double perovskite Ba2NiWO6: theory against experiment

Volume: calculated: AM05 12.88 Å³/atom; revTPSS 13.08 Å³/atom; BEEF-vdW 13.64 Å³/atom; PBE 13.43 Å³/atom; r2SCAN+rVV10 12.99 Å³/atom; HSE06 13.12 Å³/atom; PBEsol 12.84 Å³/atom; rev-vdW-DF2 13.12 Å³/atom; r2SCAN0 12.99 Å³/atom; revPBE+D3 13.2 Å³/atom; PBE0 13.12 Å³/atom; r2SCAN 13.16 Å³/atom; LDA 12.41 Å³/atom; vdW-DF3-opt2 13.06 Å³/atom | measured: 13.12 Å³/atom (diffraction); 13.11 Å³/atom (diffraction)
Highest zone-center phonon (calculated without LO-TO splitting): calculated: HSE06 833 cm⁻¹; r2SCAN+U 814 cm⁻¹; PBEsol+U 816 cm⁻¹ | measured: 816 cm⁻¹ (powder, Raman)
Lattice constant a: calculated: r2SCAN+rVV10 8.039 Å; r2SCAN 8.073 Å; vdW-DF2 8.295 Å; LDA 7.917 Å; HSE06 8.066 Å; HSEsol 7.984 Å; HSE06+D3 7.99 Å; PBE0 8.065 Å; LAK 8.159 Å; BLYP 8.242 Å; PBEsol 8.009 Å; AM05 8.016 Å; PBE 8.128 Å; revPBE 8.195 Å | measured: 8.066 Å (diffraction)